CsMgFeF₆ (No. 74); r2SCAN+U; total magnetic moment per atom: 0.00 μB/atom
LaIn₂Bi₂ (No. 194); r2SCAN+rVV10; total magnetic moment per atom: 0.00 μB/atom
Ag₂CdSiO₄ (No. 82); r2SCAN+rVV10; total magnetic moment per atom: 0.00 μB/atom
FeNiAs (No. 6); r²SCAN; total magnetic moment per atom: 0.00 μB/atom
Ba₂MgTe₃ (No. 62); r²SCAN; total magnetic moment per atom: 0.00 μB/atom
Li₂Mn₄N₃ (No. 14); r²SCAN; total magnetic moment per atom: 0.00 μB/atom
TiGe (No. 62); PBEsol; total magnetic moment per atom: 0.00 μB/atom
thallium gallium ditelluride (No. 140); r2SCAN+rVV10; total magnetic moment per atom: 0.00 μB/atom
ordered Ge₀.₂₅Si₀.₇₅ (No. 115); r²SCAN; total magnetic moment per atom: 0.00 μB/atom
FeSi-type OsSi (P213); HSE06; total magnetic moment per atom: 0.00 μB/atom
RbKS (No. 62); r2SCAN+rVV10; total magnetic moment per atom: 0.00 μB/atom
Lu₂Co₃Ru (No. 194); r²SCAN; total magnetic moment per atom: 0.73 μB/atom
kagome Fe₃Sn₂ (No. 166); r2SCAN+rVV10; total magnetic moment per atom: 1.44 μB/atom [experimental value: net moment 1.18 μB/atom (roughly, at 5 K)]
SrPd₃P₂ (No. 12); r²SCAN; total magnetic moment per atom: 0.00 μB/atom
ScSn (No. 225); r²SCAN; total magnetic moment per atom: 0.00 μB/atom
Sr₃Ir₄Pb₁₃ (No. 223); r²SCAN; total magnetic moment per atom: 0.00 μB/atom
Cs₂Ca₂TeO₆ (No. 12); r²SCAN; total magnetic moment per atom: 0.00 μB/atom
CaVSi₂O₆ (No. 15); r2SCAN+U; total magnetic moment per atom: 0.00 μB/atom
ThCoGa₄ (No. 63); r²SCAN; total magnetic moment per atom: 0.00 μB/atom
Cs₂KSbF₆ (No. 225); r²SCAN; total magnetic moment per atom: 0.00 μB/atom
Cs₂Ca₃Br₈ (No. 12); r2SCAN+rVV10; total magnetic moment per atom: 0.00 μB/atom
CaMn₄Al₈ (No. 139); r²SCAN; total magnetic moment per atom: 0.00 μB/atom
cubic perovskite caesium calcium chloride; r2SCAN+rVV10; total magnetic moment per atom: 0.00 μB/atom
Ge₂Mo₂O₇ (No. 12); r2SCAN+U; total magnetic moment per atom: 0.00 μB/atom